Simulation summary

ordered Zr₀.₂₅Ti₀.₇₅O₂ (space group Pm) by WC -> theoretical band gap 2.6 eV
MnNi₂ (space group Pnma) by DFT-PBEsol -> theoretical band gap 0.0 eV
TaCr₂Mo₈ (space group C2/m), on the lattice of TaW2Mo8 by DFT (LDA) -> theoretical band gap 0.0 eV
lead metastannate (space group R-3c) by r²SCAN+rVV10 -> theoretical band gap 2.3 eV [measured: PbSnO3 (Fd-3m): band gap = 2.8 eV (powder, UV-vis diffuse reflectance)]
BaVMnP₂ (space group I-4m2), -2.25% biaxial strain in the (001) plane, other dimensions held by DFT-HSE06 (remark: doubtful) -> theoretical band gap 0.0 eV
anorpiment (arsenic(III) sulfide), at 2 GPa by HSEsol -> theoretical band gap 2.3 eV [measured: As2S3 (amorphous) at ambient pressure: optical gap = 2.28 eV (300 K, photon energy where absorption coefficient is 100 cm-1, optical absorption)]
WSn₃S₄Se₄ (space group Pm) by DFT-HSE06 -> theoretical band gap 0.0 eV
La2Hg6SiGe (space group Amm2), on the lattice of La2Zn6SiGe by HISS -> theoretical band gap 0.0 eV
MnPdSb₄ (space group P2/m), spins parallel by HSEsol -> theoretical band gap 0.0 eV
NiTi (space group P-3), +1% biaxial strain in the (0001) plane by DFT-HSE06 -> theoretical band gap 0.0 eV [measured: unstrained NiTi (phase not stated): band gap = 0 eV (metallic, no gap)]
TlGaAl3O8 (space group Cm) by WC -> theoretical band gap 0.0 eV
BaPb2Te3 (space group P-3m1), -0.5% biaxial strain in the (0001) plane by evGW0@PBEsol -> theoretical band gap 1.8 eV
2H-gallium(II) sulfide, +1.5% uniaxial strain along [11-20] by r²SCAN0 -> theoretical band gap 3.2 eV [measured: unstrained GaS (P63/mmc): band gap = 2.5 eV]
ZrIr₂Au (space group P4/mmm), -2% uniaxial strain along [001] by DFT-r2SCAN -> theoretical band gap 0.0 eV
Ni₄IrCu₂ (space group C2/m) by DFT-HSE06 -> theoretical band gap 0.0 eV
K2BaIrO4 (space group I-4m2) by M06-SX -> theoretical band gap 2.9 eV
ordered Mg₀.₅Cd₀.₅S₀.₅Se₀.₅ (space group R3m), -1.5% uniaxial strain along [0001] by DFT (LDA) -> theoretical band gap 1.2 eV
Sc2S3 (space group Fddd), at 1.5 GPa by DD-r²SCANH -> theoretical band gap 2.1 eV [measured: Sc2S3 (Fddd) at ambient pressure: band gap = 2.8 eV]
2H-tantalum diselenide, -2.4% uniaxial strain along [1-100] by r²SCAN+D3(BJ) -> theoretical band gap 0.0 eV [measured: unstrained TaSe2 (P63/mmc): band gap = 0 eV (a metal, no gap)]
LuTaSe₄ (space group P2/c), +3.6% shear strain between [001] and [010] by DFT-HSE06 -> theoretical band gap 1.2 eV
Mg₂Ga₂O₂Se₃ (space group P-3m1) by HSE06+D3(BJ) -> theoretical band gap 1.1 eV
CaCuO2 (space group P4/mmm) by LDA (VWN) -> theoretical band gap 0.0 eV [measured: band gap = 1.5 eV]
Cd2HgS2Te (space group Cm) by DFT-HSE06 -> theoretical band gap 1.0 eV
HfCuGa2 (space group Cmcm) by GAM -> theoretical band gap 0.0 eV
Mg₄VO₅ (space group I4/m), spins 120° spiral by AM05 -> theoretical band gap 0.6 eV
Pd₃Al (space group Cmmm) by DFT-r2SCAN -> theoretical band gap 0.0 eV
La438 (space group I4/mmm), at 2 GPa by DFT-PBEsol -> theoretical band gap 0.0 eV
HgSnS (space group Cmcm), at 2 GPa by DFT-HSE06 -> theoretical band gap 0.0 eV
TiGa₃ (space group Pm-3m), on the lattice of TiAl3 by SCAN -> theoretical band gap 0.0 eV [measured: unstrained TiGa3 (tetragonal, I4/mmm): band gap = 0 eV (a metal, no gap)]
Mg₂Y₃ (space group P4/mmm), at 6 GPa by OFR2 -> theoretical band gap 0.0 eV
H2Cd2O3 (space group P-3m1) by r²SCAN+D3(BJ) -> theoretical band gap 1.3 eV
Ba5Hf4S13 (space group I4/mmm) by DFT-HSE06 -> theoretical band gap 1.3 eV